{"compound": "Ni3Pd", "space_group": "I4/mmm, no. 139", "experiment": "Ni0.75Pd0.25 (alloy, Fm-3m): saturation moment per atom = 0.59 μB", "method": "HSE06", "total magnetic moment per atom [μ_B/atom]": 0.77}
{"compound": "GaNiSi2O6", "space_group": "R3, no. 146", "system": "R3 ordering, 50% unlike pairs", "method": "HSE06", "total magnetic moment per atom [μ_B/atom]": 0.20}